orthorhombic barium germanate | HSE06 | calculated direct gap E_g^dir: 5.50 eV
BaCd2P2 (P-3m1) | HSE06 | calculated direct gap E_g^dir: 1.48 eV | calculated fundamental gap including spin–orbit effects: 1.45 eV [measured: band gap = 1.46 eV (powder, photoluminescence), band gap = 1.51 eV (extrapolated with Varshni's formula, for 0 K, by photoluminescence)]
PrBi2O4Br (P4/mmm) | HSE06 (remark: 4f levels left out) | calculated direct gap E_g^dir: 2.80 eV | calculated fundamental gap including spin–orbit effects: 1.94 eV
hexagonal ordered W0.25Mo0.75Se2 (P-6m2) | HSE06 | calculated direct gap E_g^dir: 1.69 eV | calculated fundamental gap including spin–orbit effects: 1.27 eV
alpha-cristobalite silica (P41212) | HSE06 | calculated direct gap E_g^dir: 7.51 eV [measured: SiO2 (P42/mnm): optical gap = 8.75 eV (single crystal, 290 K, optical absorption threshold)]
smirnite (Bi2O2(TeO3)) | HSE06+D3 | calculated direct gap E_g^dir: 3.16 eV | calculated fundamental gap including spin–orbit effects: 3.08 eV | calculated density: 8.13 g/cm^3 | energy above the convex hull of competing phases: -23 meV atom⁻¹ [measured: band gap = 3.21 eV, density = 7.78 g/cm³ (smirnite, specific gravity)]
LiBa4CaSi8B4O28 (Cm) | PBE0 | calculated direct gap E_g^dir: 2.59 eV | calculated density: 3.54 g/cm^3 | energy above the convex hull of competing phases: 43 meV atom⁻¹
rhombohedral BiSbTe3 (R3m) | HSE06 | calculated direct gap E_g^dir: 0.65 eV